Calculated properties

| compound | space group | case | theory | remark | volume per atom [Å³ per atom] | experimental value |
|---|---|---|---|---|---|---|
| Ag₆Pd | R3̄ | - | PBEsol | - | 16.3 | - |
| C₄HfSi₂Zr | P3m1 | +4.5% (0001) biaxial strain | PET-OMAD-S (machine-learned potential) | - | 13.9 | - |
| orthorhombic BCr₂ | - | +3.6% (001) biaxial strain | HSE06 | - | 9.5 | unstrained BCr2 (I4/mcm): volume = 9.67 Å³/atom (diffraction) |
| C3H4I2O2 | P21/c | at 0.5 GPa | HSE06+D3 | - | 16.0 | C3H4I2O2 (P21/c) at ambient pressure: volume = 16.35 Å³/atom (130 K, diffraction) |
| GeSiC2 | R3m | at 1.5 GPa | r2SCAN+rVV10 | - | 11.8 | - |
| C2H12Ga2N2 | P21/c | at 8 GPa | r2SCAN+D3(BJ) | - | 7.0 | - |
| AsHgInSe | R3m | - | LDA | - | 28.0 | - |
| 2H-CuAlO2 | P63/mmc | +0.8% uniaxial strain along [11-20] | vdW-DF-C09 | - | 10.0 | unstrained CuAlO2 (P63/mmc): volume = 9.99 Å³/atom (diffraction) |
| C₃H₉ClSi | P2₁/m | +3% (100) biaxial strain | r2SCAN+D3(BJ) | - | 11.4 | unstrained C3H9ClSi (P21/m): volume = 11.72 Å³/atom (157 K, diffraction) |
| As₃Cd₂I | C2/c | - | PBEsol | - | 26.3 | volume = 26.35 Å³/atom (diffraction) |
| GaMo₆Ni | Pm3̄ | - | r2SCAN | - | 14.8 | - |
| wolframite-type NiMoO4 | P2/c | -2% biaxial strain in the (001) plane | SevenNet-l3i5 (machine-learned potential) | - | 10.8 | - |
| Co₃Ti₅ | P4/mmm | at 12 gigapascals | PET-OMat-S (machine-learned potential) | - | 13.0 | - |
| C40 MoSi₂ | - | [0001] axis strained uniaxially by +3% | r2SCAN | - | 13.5 | unstrained MoSi2 (I4/mmm): volume = 13.42 Å³/atom (diffraction) |
| Cl₂FeH₄O₂ | C2/m | [001] axis strained uniaxially by +3% | PBEsol | - | 11.9 | unstrained Cl2FeH4O2 (C2/m): volume = 12.06 Å³/atom (diffraction) |
| zinc-blende PbTe | F4̄3m | - | MACE-MPA-0 (machine-learned potential) | - | 49.2 | PbTe (Fm-3m): volume = 33.60 Å³/atom (diffraction) |
| Al₂BIn₂P₅ | I4̄m2 | - | PBEsol | - | 20.2 | - |
| IrO₄Ru | Pmn2₁ | -1.2% (001) biaxial strain | PBEsol | - | 10.4 | - |
| O₈TiZr₃ | P4̄3m | at 5 gigapascals | r2SCAN+rVV10 | - | 10.6 | - |
| AuGdMg₂ | I4/mmm | - | HSE06 | - | 21.0 | - |
| C14H8CuP6O2 | P-1 | at 3 GPa | r2SCAN+D3(BJ) | - | 11.1 | - |
| Be₂MgS₅Zn₂ | R3m | - | r2SCAN | - | 18.1 | - |
| Sr2FeNbO6 | C2/m | -1.2% uniaxial strain along [010] | HSE06 | not the ground state | 12.4 | - |
| Al₃GeSc₂Si | P1̄ | - | r2SCAN | - | 17.3 | - |
| HfMo₂O₈V | C222 | - | r2SCAN | not the ground state | 12.6 | - |
| ClH₃K₂Pd | Amm2 | - | r2SCAN | - | 19.0 | - |
| AlInLa₄Rh₄ | C2/m | - | SevenNet-l3i5 (machine-learned potential) | - | 23.2 | - |
| Cs2ZnClI3 | Immm | - | PET-OMat-S (machine-learned potential) | - | 43.0 | - |
| As₂SbSc₄Se | P2/m | +1.2% (001) biaxial strain | r2SCAN | - | 22.1 | - |
| Ge₂O₆Pb₃Zn | P4mm | - | r2SCAN+rVV10 | - | 16.8 | - |
| TaNi2Al5 | I4/mmm | at 6 GPa | r2SCAN | - | 13.2 | - |
| Fe7Pt2Co5 | P4/mmm | at 12 GPa | PBEsol | - | 11.1 | - |